Calculated properties

compound  space group  system  method  remark  result  experimental value
CdSnGe2O7  C2  ε_biax = -2.4% in the (001) plane, all other strains zero  LDA  -  mean electron effective mass 0.26 m_e  -
ilmenite-type manganese metagermanate  -  -  PBE+U  -  largest spin moment on one atom 4.591 μB  ordered moment = 4.6 μB (for Mn, 4.2 K, time-of-flight neutron powder diffraction)
Zn2SeTe  P-4m2  -  PBEsol  -  theoretical smallest direct gap 0.910 eV  ZnSe0.5Te0.5 (alloy, F-43m): band gap = 2.12 eV
Sr2GeTe3  P-3m1  -  SevenNet-0 (machine-learned potential)  -  volume 34 Å³/atom  -
LiScV2O7  C2  -  r2SCAN  -  net magnetic moment 0.0 μB/atom  -
HfWO5 (hafnium tungsten oxide)  Pm  -  r2SCAN  -  lattice constant a 3.882 Å; lattice constant b 3.780 Å; lattice constant c 6.530 Å; density 7.740 g/cm³; mean distance to the nearest neighbour 1.887 Å; β of the conventional cell 97.94 °  -
Ni2SeS  P-6m2  +1% strain applied along the [1-100] axis  PBE  -  lattice constant a 3.591 Å; lattice constant c 5.230 Å; density 6.548 g/cm³; mean distance to the nearest neighbour 2.421 Å; shortest distance from S to its first shell of neighbours 2.406 Å; longest distance from S to its first shell of neighbours 2.438 Å  -
PtCoSi4 (platinum cobalt silicide)  R-3m  -  PET-OMat-S (machine-learned potential)  -  bulk modulus 163 GPa  -
Rb2ClBr  P4/mmm  +3% (001) biaxial strain  PBEsol  -  theoretical band gap 3.8 eV  -
Ag-Al compound AgAl  Pmmn  +2.4% (010) biaxial strain  PBEsol  -  theoretical band gap 0.0 eV  -
W3NbS4Se4  P-6m2  -  PBE+D3(BJ)  -  formation energy -0.8 eV/atom  -
NaCdBO3  C2/c  at the lattice parameters of NaMgBO3  HSE06@PBE  -  theoretical smallest direct gap 4.894 eV  -
zirconium titanate (ZrTiO4)  P-4m2  at p = 3 GPa  PBEsol  without LO-TO splitting  highest zone-center phonon frequency 686 cm-1  ZrTiO4 (alloy, Pbcn) at ambient pressure: highest zone-centre phonon = 799 cm⁻¹ (Raman spectroscopy)
cubic perovskite rubidium zinc fluoride  -  +0.5% (111) biaxial strain  GW (G₀W₀@PBE)  -  theoretical smallest direct gap 7.835 eV  -
Mo3ReSe8 (molybdenum rhenium selenide)  Pmm2  -  rev-vdW-DF2  -  volume 20 Å³/atom  -
Sn3Si3P8  P-6  at 1 GPa  PBEsol  -  change in volume -1.766 %  -